{"formula": "monoclinic Ge2 P2 Sr1", "sg": "C2/m, monoclinic", "xc": "LDA (VWN)", "density of states within about 0.4 eV of the Fermi level [states/eV per atom]": 0.098}
{"formula": "monoclinic C6 Hf4 Nb1 Ta1", "sg": "C2/m, monoclinic", "xc": "WC", "density of states within about 0.4 eV of the Fermi level [states/eV per atom]": 0.249}
{"formula": "monoclinic S8 Sn2 Ta1 Zr1", "sg": "C2/m, monoclinic", "xc": "DFT-PBEsol", "density of states within about 0.4 eV of the Fermi level [states/eV per atom]": 0.263, "shear modulus (Hill average) [GPa]": 22.48, "Young's modulus (Hill average) [GPa]": 56.07, "Poisson's ratio (Hill average)": 0.247, "longitudinal speed of sound in a polycrystal [km/s]": 3.807, "transverse speed of sound in a polycrystal [km/s]": 2.206}
{"formula": "trigonal ordered ReS1.25Se0.75", "sg": "P3m1, trigonal", "case": "on the lattice of W4S5Se3", "xc": "DFT (LDA)", "density of states within about 0.4 eV of the Fermi level [states/eV per atom]": 0.941, "largest spin moment on one atom [μB]": 0.001, "spin polarisation near the Fermi level [%]": 4.27}
{"formula": "trigonal C1 N5 Zr6", "sg": "P-3m1, trigonal", "xc": "DFT-HSE06", "density of states within about 0.4 eV of the Fermi level [states/eV per atom]": 0.256}
{"formula": "orthorhombic Pb1 Sn1 Ti6", "sg": "Amm2, orthorhombic", "xc": "r2SCAN+SOC", "density of states within about 0.4 eV of the Fermi level [states/eV per atom]": 1.072, "energy of mixing from Ti3Sn and Ti3Pb in the Cmcm structure [meV/atom]": 1.156}
{"formula": "rhombohedral ordered Ta0.75Nb0.25S2", "sg": "R-3m, rhombohedral", "case": "on the lattice of Ta3NbSe8", "xc": "HSE06+D3(BJ)", "density of states within about 0.4 eV of the Fermi level [states/eV per atom]": 0.397}
{"formula": "Ba2AgAuAsP", "sg": "Cm", "xc": "DFT-PBEsol", "remark": "doubtful: it relaxed to a cell whose proportions differ from the given one's by over 8%", "density of states within about 0.4 eV of the Fermi level [states/eV per atom]": 0.163, "energy of mixing from Ba2Ag2AsP and Ba2Au2AsP in the P-6m2 structure [meV/atom]": 2.931}
{"formula": "orthorhombic Al1 Zr5", "sg": "Cmmm, orthorhombic", "xc": "MS-PBEl", "density of states within about 0.4 eV of the Fermi level [states/eV per atom]": 1.085}
{"formula": "L12 Ni3Co", "xc": "DFT-HSE06", "density of states within about 0.4 eV of the Fermi level [states/eV per atom]": 0.376, "spin polarisation near the Fermi level [%]": -41.49, "largest spin moment on one atom [μB]": 2.151, "measured": "Ni3Co (alloy, Fm-3m): ordered moment = 1.9 μB (for Co, neutron diffuse scattering)"}
{"formula": "Ir2PtNiAl2", "sg": "P4mm", "xc": "DFT-r2SCAN", "density of states within about 0.4 eV of the Fermi level [states/eV per atom]": 0.734}
{"formula": "cubic Co1 W3", "sg": "Pm-3n, cubic", "xc": "DFT-HSE06", "density of states within about 0.4 eV of the Fermi level [states/eV per atom]": 0.487, "spin polarisation near the Fermi level [%]": -7.68, "highest zone-centre vibration of the computed cell [cm⁻¹]": 255.8, "largest spin moment on one atom [μB]": 2.170}
{"formula": "orthorhombic Sn1 Ta1 V1", "sg": "Imma, orthorhombic", "xc": "r2SCAN+D3(BJ)", "density of states within about 0.4 eV of the Fermi level [states/eV per atom]": 0.716}
{"formula": "hexagonal Cu2 Lu1 Ni3", "sg": "P6/mmm, hexagonal", "xc": "DFT-HSE06", "density of states within about 0.4 eV of the Fermi level [states/eV per atom]": 0.446, "highest zone-centre vibration of the computed cell [cm⁻¹]": 329.9}
{"formula": "Mg2RuInGa2", "sg": "C2/m", "xc": "DFT-r2SCAN", "density of states within about 0.4 eV of the Fermi level [states/eV per atom]": 0.394, "highest zone-centre vibration of the computed cell [cm⁻¹]": 292.8}
{"formula": "Si3P4", "sg": "Fd-3m", "xc": "PBEsol+D3(BJ)", "remark": "doubtful", "density of states within about 0.4 eV of the Fermi level [states/eV per atom]": 0.367}
{"formula": "tetragonal C2 Ge3 La2 Si1 W4", "sg": "I4mm, tetragonal", "case": "+0.8% uniaxial strain along [110]", "xc": "rev-vdW-DF2", "density of states within about 0.4 eV of the Fermi level [states/eV per atom]": 0.452}
{"formula": "Pt4Al3GaGe4", "sg": "P-43m", "xc": "AM05", "remark": "doubtful", "density of states within about 0.4 eV of the Fermi level [states/eV per atom]": 0.305}
{"formula": "orthorhombic S1 Ta3 Te1", "sg": "Cmcm, orthorhombic", "xc": "LDA (VWN)", "density of states within about 0.4 eV of the Fermi level [states/eV per atom]": 0.599}
{"formula": "monoclinic Hf1 N1 Zr2", "sg": "C2, monoclinic", "xc": "DFT-r2SCAN", "density of states within about 0.4 eV of the Fermi level [states/eV per atom]": 0.568, "highest zone-centre vibration of the computed cell [cm⁻¹]": 505.6, "energy of mixing from Hf3N and Zr3N in the P6322 structure [meV/atom]": 1.598}
{"formula": "Cd2SnSiBi4", "sg": "I-4", "xc": "rSCAN", "density of states within about 0.4 eV of the Fermi level [states/eV per atom]": 0.108}
{"formula": "monoclinic Hf1 S2 Se2 V1", "sg": "P2/m, monoclinic", "xc": "optB88-vdW+SOC", "density of states within about 0.4 eV of the Fermi level [states/eV per atom]": 0.540, "largest spin moment on one atom [μB]": 1.140, "largest orbital moment on one atom, in size [μB]": 0.018}
{"formula": "tetragonal Fe1 Ga1 Nb1 Ni1", "sg": "I-4m2, tetragonal", "xc": "MS-B86bl", "density of states within about 0.4 eV of the Fermi level [states/eV per atom]": 0.369, "spin polarisation near the Fermi level [%]": 30.46, "largest spin moment on one atom [μB]": 1.370}
{"formula": "monoclinic Al3 As6 In1 Sc2", "sg": "Pm, monoclinic", "xc": "DFT (LDA)", "density of states within about 0.4 eV of the Fermi level [states/eV per atom]": 0.323}